Computed values

Crystal; Space group; Theory; Remark; Result; expt.
tetragonal Bi2ThO4Te; #123; hybrid DFT (HSE06); -; calculated Eg^dir 1.27 eV; -
tetragonal Ag2ZnTiS4; #82; hybrid DFT (HSE06); -; calculated Eg^dir 2.55 eV; -
monoclinic Hg4Sb4O5Br6; #14; hybrid DFT (HSE06); -; calculated Eg^dir 3.30 eV; -
orthorhombic NaZnN3Te; #39; DFT (r2SCAN); -; calculated Eg^dir 0.59 eV; -
orthorhombic BaTb2CoO5; #71; DFT (r2SCAN); 4f levels left out; calculated Eg^dir 1.40 eV; -
trigonal LuSnSbO6; #149; hybrid DFT (HSE06); -; "calculated Eg^dir 4.93 eV; density 7.41 g/cm^3; signed distance to the hull of all other phases (positive above) 19 meV per atom"; -
monoclinic NaAlMoO5; #9; hybrid DFT (HSE06); -; calculated Eg^dir 3.93 eV; -
double perovskite Ba2ScTaO6; Fm-3m; hybrid DFT (HSE06); -; "calculated Eg^dir 4.70 eV; density 7.13 g/cm^3; signed distance to the hull of all other phases (positive above) -88 meV per atom"; band gap 4.66 eV (powder, diffuse reflectance)
LiRaBr3; Pm-3m; hybrid DFT (HSE06); -; calculated Eg^dir 4.81 eV; -
rhombohedral TlNbCl6; #148; hybrid DFT (HSE06); -; calculated Eg^dir 3.25 eV; -
orthorhombic MgGa2Ge2O8; #64; hybrid DFT (HSE06); -; "calculated Eg^dir 4.15 eV; density 5.35 g/cm^3"; -
hexagonal W3Se4S2; #187; hybrid DFT (HSE06); -; calculated Eg^dir 1.19 eV; -
monoclinic Bi2BrCl; #12; hybrid DFT (HSE06); -; calculated Eg^dir 0.69 eV; -
SrCa2PN; Cc; DFT (PBEsol); -; calculated Eg^dir 1.02 eV; -
tetragonal Ba2LuSbS2; #139; hybrid DFT (HSE06); -; calculated Eg^dir 0.59 eV; -
PbLaO2Cl; I4mm; hybrid DFT (HSE06); -; calculated Eg^dir 4.43 eV; -